At the DFT (PBEsol) level, Al₂N₄ScY (space group #5) shows an a of 6.268 Å, a b-axis length of 12.61 Å and a c lattice constant of 5.350 Å.
At the DFT (PBEsol) level, a Si atom occupying a Hf lattice site in tetragonal HfO₂ (doped with 25% silicon and biaxially strained by +3% in the (001) plane) shows an a of 3.659 Å and a ⟨d⟩ from the doped site to its 4 NNs of 1.697 Å.
According to PBE+D3(BJ), ordered Sb₂Se₁.₅Te₁.₅ (space group #10) has an a of 7.184 Å, a b-axis length of 4.151 Å, a c lattice constant of 9.946 Å, a ρ_calc of 6.368 g/cm^3, an average distance from each atom to its closest neighbor of 2.900 Å and a lattice parameter β (conventional cell) of 103.3 degrees.
According to DFT (PBEsol), Si substituting for As (site 3 of 3) in Ga2Al2As3P (space group Pm) (16.7% Si) has an a of 6.590 Å, a b-axis length of 3.935 Å, a c lattice constant of 6.813 Å, a ⟨d⟩ from the doped site to its 4 NNs of 2.414 Å and a ΔV/V (per-atom volumes) of -0.262 %.
At the DFT (PBE) level, Ga₂LiPd (space group #225) shows an a of 6.190 Å. Measurements on Ga2LiPd (Fm-3m) find a = 6.055 Å (diffraction).
At the DFT (PBE) level, Hf3Zr2C5 (space group C2/m) shows an a of 5.723 Å, a b-axis length of 3.305 Å and a c lattice constant of 13.63 Å.
At the DFT (PBEsol) level, As₂Ga₂InP (space group #44) shows an a of 4.037 Å, a b-axis length of 4.053 Å and a c lattice constant of 17.26 Å.
According to DFT (r2SCAN), a Te atom occupying an As lattice site in AlAsInSb (space group #156) (Te doping level: 11.1%) has an a of 4.345 Å, a c lattice constant of 7.183 Å, a ⟨d⟩ from the doped site to its 4 NNs of 2.864 Å and a ΔV/V (per-atom volumes) of 2.101 %.
At the PBE+D3(BJ) level, an As atom occupying a Se lattice site (site 5 of 6) in SSe₃TaW (space group #6) (As doping level: 16.7%) shows an a of 5.772 Å, a b-axis length of 3.252 Å, a c lattice constant of 12.67 Å, a ⟨d⟩ from the doped site to its 3 NNs of 2.670 Å and a ΔV/V (per-atom volumes) of -0.951 %.
According to DFT (PBE), a Sn atom occupying a Sc lattice site in GaO₃Sc (space group #148) (1/8 substitution) has an a of 5.246 Å, a c lattice constant of 14.07 Å, a ⟨d⟩ from the doped site to its 6 NNs of 2.256 Å and a ΔV/V (per-atom volumes) of 1.455 %.
According to DFT (r2SCAN), Ge₆PbSi₅ (space group #8) has an a of 17.50 Å, a b-axis length of 3.997 Å, a c lattice constant of 8.010 Å, a ρ_calc of 4.771 g/cm^3, an average distance from each atom to its closest neighbor of 2.418 Å and a lattice parameter β (conventional cell) of 103.3 degrees.
According to DFT (PBE), Mg substituting for Na in NaLiPt4 (space group F-43m) (1 in 4) has an a of 7.498 Å, a ⟨d⟩ from the doped site to its 16 NNs of 3.135 Å and a ΔV/V (per-atom volumes) of -0.478 %.
According to DFT (r2SCAN), a F atom occupying an O lattice site (site 5 of 5) in Al₂GeO₇Si (space group #8) (F doping level: 3.57%) has an a of 6.361 Å, a b-axis length of 7.807 Å, a c lattice constant of 5.004 Å, a mean dopant–nearest-neighbour distance of 1.667 Å and a ΔV/V (per-atom volumes) of 2.121 %.
At the PBE+D3(BJ) level, S₄SnTi (space group #164) shows an a of 3.530 Å and a c lattice constant of 11.33 Å.
According to DFT (PBEsol), Ba₂CaReS₆ (space group #87) has an a of 6.863 Å, a c lattice constant of 10.18 Å, a ρ_calc of 4.804 g/cm^3, an average distance from each atom to its closest neighbor of 2.539 Å and an average nearest-neighbor distance around Ba (CN = 8) of 3.295 Å.
According to DFT (PBE), AsIn₂N (space group #156) has an a of 3.929 Å and a c lattice constant of 6.663 Å.